First-principles data

Compound & Symmetry & System & Functional & Remark & Result & expt. \\
\hline
Ba$_{2}$ZrNbO$_{6}$ & #123 & - & GGA-PBEsol & - & crystallographic density D$_{x}$ 6.554 g/cm^3; mean nearest-neighbor separation 2.213 angstrom; a-axis length 5.835 angstrom; lattice constant c 4.129 angstrom; average nearest-neighbor distance at the 5-coordinate Nb site 2.029 angstrom & - \\
Mg$_{2}$ZnO$_{3}$ & #156 & -2.4% biaxial strain in the (0001) plane & GGA-PBEsol & - & cell volume per atom 12 Å³ per atom & - \\
ordered Si$_{0.5}$Ge$_{0.5}$ & #156 & - & GFN1-xTB (tight binding) & - & cell volume per atom 23 Å³ per atom & - \\
Hg$_{2}$SnF$_{6}$ & #162 & - & HSE06 & - & theoretical band-gap energy 1.4 eV & - \\
LaYAl$_{2}$O$_{6}$ & #123 & -1.5% biaxial strain in the (001) plane & GGA-PBE & - & cell volume per atom 11 Å³ per atom & - \\
langasite-type Sr$_{3}$Al$_{3}$Si$_{2}$TaO$_{14}$ & - & - & GGA-PBEsol & - & lowest Γ-point phonon frequency excluding acoustic modes (imaginary reported as negative) 74.12 cm^-1 & - \\
ordered AlP$_{0.5}$Sb$_{0.5}$ & #160 & +1.2% shear strain between [1-100] and [11-20] & HSE06@PBE & - & theoretical band-gap energy 0.9 eV & - \\
InGa$_{2}$SbAs$_{2}$ & #156 & - & GGA-PBE & - & shear modulus (VRH average) 28.93 GPa; Hill Young's modulus E$_{H}$ 72.70 GPa; C11 91.74 GPa; C12 31.24 GPa; C13 24.61 GPa; C33 103.8 GPa & - \\
CuInO$_{2}$ & #156 & -2.25% biaxial strain in the (0001) plane & PBEsol+U & - & electronic density of states near the Fermi level (within about 0.2 eV) 0.378 states/eV per atom; average Fermi velocity 1.892 10⁵ m/s & - \\
ordered Cd$_{0.25}$Zn$_{0.75}$S$_{0.5}$Se$_{0.5}$ & #35 & +0.8% biaxial strain in the (100) plane & PBEsol+D3 & - & cell volume per atom 22 Å³ per atom & - \\
Rh$_{2}$O$_{3}$ & #167 & -0.8% biaxial strain in the (0001) plane & SevenNet-0+D3(BJ) (machine-learned potential) & - & cell volume per atom 11 Å³ per atom & - \\
Ta$_{3}$VO$_{10}$ & #38 & +4.5% shear strain between [001] and [100] & GGA-PBEsol & doubtful & shortest O nearest-neighbour distance 1.675 angstrom & - \\
Sb$_{2}$GaAs$_{3}$ & #44 & - & GGA-PBEsol & - & heat of formation 0.0 eV/atom & - \\
MgCoPtO4 & Imma & - & r²SCAN & - & total magnetic moment per atom 0.0 Bohr magnetons per atom & - \\
AgAlSSe & #160 & - & r²SCAN & - & cell volume per atom 23 Å³ per atom & - \\
CdZnTe2 & P-4m2 & - & PBE0 & - & theoretical minimum direct energy gap 2.459 eV & - \\
SnGe$_{9}$Si$_{2}$ & #156 & +1.2% biaxial strain in the (0001) plane & GGA-PBEsol & - & a-axis length 4.069 angstrom; lattice constant c 19.85 angstrom; crystallographic density D$_{x}$ 4.835 g/cm^3; mean nearest-neighbor separation 2.464 angstrom; shortest Ge nearest-neighbour distance 2.427 angstrom; longest center-to-vertex distance in the Ge coordination polyhedron 2.645 angstrom & - \\
ordered In$_{0.75}$Ga$_{0.25}$Sb$_{0.5}$P$_{0.5}$ & #35 & at 4 GPa & GGA-PBEsol & - & lowest Γ-point phonon frequency excluding acoustic modes (imaginary reported as negative) 32.93 cm^-1 & - \\
SnO$_{2}$ & - & sheet & GGA-PBEsol & - & heat of formation -1.6 eV/atom & - \\
Be$_{4}$TeO$_{7}$ & #216 & - & GGA-PBEsol & - & heat of formation -2.3 eV/atom & - \\
EuSrHfZrO$_{6}$ & #216 & at 2 GPa & r²SCAN & - & cell volume per atom 14 Å³ per atom & - \\
PbSnNCl & #160 & - & PET-MAD-S 1.6 (machine-learned potential) & - & B$_{0}$ 33 GPa & - \\
body-centered cubic Ti & - & - & BLYP & - & cell volume per atom 18 Å³ per atom & volume = 17.68 Å³/atom (298 K, diffraction) \\
GdAlO$_{3}$ & #156 & - & PBE+D3(BJ) & - & lowest Γ-point phonon frequency excluding acoustic modes (imaginary reported as negative) 126.6 cm^-1 & - \\